Within r²SCAN, an isolated K solute atom in anti-NiAs-type niobium nitride is found to have a heat of solution of potassium on the niobium sublattice of 3.16 eV, an E_sol(K_Nb) at the solubility limit of 3.53 eV, a volume change per K atom substituting for Nb of 6.1 Å^3 and a solute–vacancy binding energy of K substituting for Nb of 0.36 eV.

Within r²SCAN, a V_Cu^{0} center in orthorhombic Y2CuS (Cmcm) (Cu-rich) is found to have a ΔEf of 1.05 eV.

A Li_W center in 2H-tungsten diselenide was studied in the study of a defect in HSE06 (with r2SCAN+rVV10's lattice and size correction), where its HSE06 defect acceptor level above the VBM equals 0.48 eV and its HSE06 ionization energy of the deepest defect level, measured from the nearer band edge equals 0.53 eV.

orthorhombic Zr2Co2Ga (Immm) was studied in r²SCAN, where its mean E_vac for a set of vacancies equals 2.02 eV.

orthorhombic Sc2ZnN (Cmcm) was studied in r²SCAN, where its rigidity modulus equals 58 GPa and its Young's modulus equals 148 GPa.

monoclinic gallium tantalate (C2/m) was studied in HSE06, where its calculated VBM–CBM gap equals 5.80 eV. When GaTaO4 (P2/c) is measured, the band gap is 4.61 eV (powder, diffuse reflectance).

Within r²SCAN, trigonal Hf2IrN2 (P-3m1) is found to have a rigidity modulus of 49 GPa and a Young's modulus of 135 GPa.

Within r²SCAN, PbTi2O6 (C2/m) is found to have an optical dielectric constant calculated with r2SCAN of 6.50.

Within r2SCAN+U, Mg2Ru3O8 (C2/m) is found to have a bulk modulus B0 of 137 GPa.

orthorhombic Mn5Co (Cmmm) was studied in r²SCAN, where its cell volume per atom equals 13.6 Å3/atom.

Within r²SCAN, the monoclinic PdSi15C16 (021) surface (Cm) (remark: may be polar) is found to have a surface formation energy of 2.46 J/m².

HgP2 (P43212) was studied in HSE06, where its calculated minimum direct energy gap equals 1.91 eV and its bandgap calculated with spin–orbit coupling (SOC) equals 1.80 eV.

cubic Sr6GeO8 (Fm-3m) was studied in HSE06, where its calculated minimum direct energy gap equals 3.35 eV.

Within r2SCAN+U, cubic La8Cu7CoO24 (Pm-3m) is found to have a cell volume per atom of 11.4 Å3/atom.

the L12 Pd3Pb (110) surface was studied in r²SCAN, where its E_vac − EF equals 4.29 eV.

The (0001) surface of ScFeGe (P-62m) (slab: large) was studied in RPBE, where its adsorption energy of atomic oxygen at the GGA-RPBE level equals -3.256 eV.